Simulation summary

Formula, Space group, Case, observed, Functional, Remark, Result
SnGe2O6, C2, -, -, r²SCAN, doubtful: it includes the strain energy of another functional's geometry, formation energy -1.65 eV per atom
zircon-type lutetium orthovanadate, I41/amd, "Vac_Lu^0, cell size N_atoms = 36", -, r2SCAN+D3(BJ), -, net spin moment of the cell 3 μB; largest spin moment on one atom 0.363 μB
In4SbP3, P-43m, "N substituting for P, 1 in 12", -, DFT-LDA, doubtful: it includes the strain energy of another functional's geometry, substitution energy 0.58 eV
(11-20)-oriented NiPt surface, R-3m, film thickness 5.4 Å, -, GGA-PBE, -, net magnetic moment 0.59 μB per atom
TaNbCN, R3m, "N_i^0, cell size N_atoms = 28", -, GGA-PBEsol, -, largest shift of a host atom 0.238 Å
(100)-oriented AuIn4 surface, C2/m, film thickness 12.1 Å, -, rSCAN, -, density of states within about 0.2 eV of the Fermi level 0.403 states/eV per atom
IrCu2, P-3m1, "N_i^0, -1.5% biaxial strain in the (0001) plane (cubic {111}), 27-atom supercell", -, GGA-PBE, -, density of states within about 0.4 eV of the Fermi level 0.618 states/eV per atom
Hf2CO, R-3m, -, -, GGA-PBE, -, density of states within about 0.2 eV of the Fermi level 0.260 states/eV per atom
alane (AlH3), Pnnm, -, "volume = 9.52 Å³/atom (293 K, diffraction)", GGA-PBE, -, volume 9.8 Å³ per atom
Zr3Ga2, P4/mbm, -, -, DFT-LDA, -, density of states within about 0.2 eV of the Fermi level 1.075 states/eV per atom
Co3Ge2SeS, R3m, -, -, r²SCAN, -, density of states within about 0.4 eV of the Fermi level 0.539 states/eV per atom
FeCoNi, Imm2, "neutral Fe vacancy, 27-atom cell, from the pure elements", -, DFT-LDA, -, formation energy 1.98 eV
willemite-II Si3N4, I-43d, "In substituting for Si, 16.7% In", -, GGA-PBE, -, net spin moment of the cell 1 μB; largest spin moment on one atom 0.193 μB
(100)-oriented theta-aluminum oxide surface, -, film thickness 5.8 Å, "bulk Al2O3 (θ, C2/m): band gap = 7.4 eV", HSE06+D3(BJ), -, computed band gap 5.86 eV
Pd6GeSi2, P3, "neutral Si vacancy (site 2 of 2), 27-atom cell", -, GGA-PBE, -, density of states within about 0.4 eV of the Fermi level 0.356 states/eV per atom
1T-tin diselenide, P-3m1, -, volume = 25.74 Å³/atom (diffraction), optB88-vdW, -, volume 26.8 Å³ per atom
NaLiNb2O6, R3, "V_Na^0, relative to the pure elements, supercell of 40 atoms", -, PET-OMat-S (machine-learned potential), -, formation energy 3.49 eV
(110)-oriented TiSiGe surface, F222, film thickness 6.3 Å, -, GGA-PBEsol, -, work function 4.70 eV
(11-20)-oriented InGaAs2 surface, P3m1, film thickness 6.3 Å, -, PET-OMat-S (machine-learned potential), -, surface energy 0.43 J/m²
CdZn5Te2SSe3, Cm, -, -, GGA-PBE, -, hole mass (harmonic mean over directions) 0.262 m_e
aluminum antimonide (AlSb), -, "(110) slab, film thickness 6.6 Å", -, PET-MAD-S 1.6+D3(BJ) (machine-learned potential), -, surface energy 0.78 J/m²
(110)-oriented zinc-blende boron arsenide surface, -, film thickness 10.2 Å, -, SevenNet-l3i5 (machine-learned potential), -, surface energy 1.02 J/m²
indium arsenide (InAs), -, "Cu_i^0, In-rich limit, 32-atom supercell", -, PET-OMat-S (machine-learned potential), -, formation energy 1.01 eV
Sn2Ge2C, Cm, -, -, AM05, doubtful: it includes the strain energy of another functional's geometry, formation energy 0.51 eV per atom